Calculated properties

We ran DFT-PBE on trigonal BeZnSe2 (P3m1, #156) (under +3% shear between [0001] and [11-20]) and found that its softest optical mode frequency at q = 0 (negative if unstable) is 72.11 cm^-1.

When α-cristobalite SiO2 is calculated with DFT-r2SCAN, the atomic volume is 14 A^3/atom. In experiments on SiO2 (P41212), the volume is 14.36 Å³/atom (301 K, diffraction).

When ZrO2 (P42/nmc) is calculated with MACE-MPA-0+D3(BJ) (machine-learned potential), the atomic volume is 12 A^3/atom. Experimentally, it has a volume of 11.16 Å³/atom (diffraction).

We ran DFT (LDA) on monoclinic Mo4Te3S5 (Cm, #8) (under biaxial strain of -0.5% in the (100) plane) and found that its calculated min. direct gap is 0.880 eV.

We ran DFT-r2SCAN on monoclinic ZrTi3O8 (P2/m, #10) (under biaxial strain of -1% in the (010) plane) and found that its longest O–X distance (X = first-shell neighbor) is 2.100 Å and its perpendicular strain ε_⊥ along the (010) normal is 0.704 %.

We ran EAM (force field) on L12-ordered Fe3Au and found that its incompressibility is 131 GPa.

We ran PET-OMat-S (machine-learned potential) on orthorhombic FeCoPtNi (Pmmm, #47) and found that its formation enthalpy is -0.2 eV/atom.

When monoclinic HfTi3O8 (Pm, #6) (under biaxial strain of +2% in the (001) plane) is calculated with DFT-PBEsol, the longest Hf–X distance (X = first-shell neighbor) is 2.095 Å and the perpendicular strain ε_⊥ along the (001) normal is -2.635 %.

When Sn4Ge9Si3 (P3m1) (+3% uniaxial strain along [0001]) is calculated with revPBE+D3, the calculated band gap is 0.0 eV.

We ran DFT-PBE on trigonal Si3Ge2Sn (P3m1, #156) (uniaxial strain ∥ [1-100]: +1%) and found that its mean transverse normal strain is -0.216 %.

When cubic Al3Pt (Pm-3m, #221) is calculated with DFT (LDA), the atomic volume is 15 A^3/atom.

We ran DFT (LDA) on orthorhombic K3RbF4 (Cmmm, #65) (remark: doubtful: it includes the strain energy of another functional's geometry) and found that its formation enthalpy is -2.9 eV/atom.

When trigonal Lu2InGaO6 (P-3m1, #164) is calculated with DFT-PBEsol (remark: doubtful: it includes the strain energy of another functional's geometry), the formation enthalpy is -2.5 eV/atom.

When MgZnW2O8 (P2) (+3% biaxial strain in the (001) plane) is calculated with PBE+U, the effective mass of electrons is 1.45 m_e.

When orthorhombic HfTiSi2 (Pmc21, #26) (uniaxial strain ∥ [100]: -1.2%) is calculated with optB88-vdW, the DOS near E_F (about ±0.2 eV) is 0.288 states/eV per atom.

We ran TPSS on periclase (MgO) (pressure: 4.5 GPa) and found that its calculated min. direct gap is 5.399 eV. Measurements on MgO (rock-salt, Fm-3m) at ambient pressure find a band gap of 7.8 eV (approximate).

When rhombohedral TiTaCV (R3m, #160) is calculated with DFT-PBE, the formation enthalpy is -0.3 eV/atom.

We ran DFT-PBE on trigonal Nb4BPTe2 (P-3m1, #164) (under biaxial strain of -0.75% in the (0001) plane) and found that its DOS near E_F (about ±0.2 eV) is 0.582 states/eV per atom, its strain-induced change in total energy is 1.096 meV atom⁻¹ and its average of the two in-plane principal stresses (tension taken as positive) is -1.109 GPa.

We ran DFT-PBEsol on monoclinic Ta3NbO10 (Cm, #8) and found that its shortest bond length from Nb to its first coordination sphere is 1.875 Å and its longest Nb–X distance (X = first-shell neighbor) is 2.247 Å.

When monoclinic In5Ga3Se5S3 (Pm, #6) is calculated with r²SCAN+rVV10 (remark: doubtful: it includes the strain energy of another functional's geometry), the formation enthalpy is -0.7 eV/atom.

When tetragonal ZrSi4C5 (I-4, #82) is calculated with GFN1-xTB (tight binding), the atomic volume is 12 A^3/atom.

When hexagonal Co2Ni2SiGe (P-6m2, #187) is calculated with DFT-PBEsol, the formation enthalpy is -0.4 eV/atom.

When wurtzite GaAs (P63mc) (-1.5% uniaxial strain along [11-20]) is calculated with HSE06@PBE, the calculated min. direct gap is 1.345 eV. When unstrained GaAs (F-43m) is measured, the band gap is 1.43 eV (bulk).

We ran DFT-PBEsol on tetragonal RuCoSnAl (P4mm, #99) (under biaxial strain of +2% in the (001) plane) and found that its magnetic moment per atom is 0.1 μ_B/atom.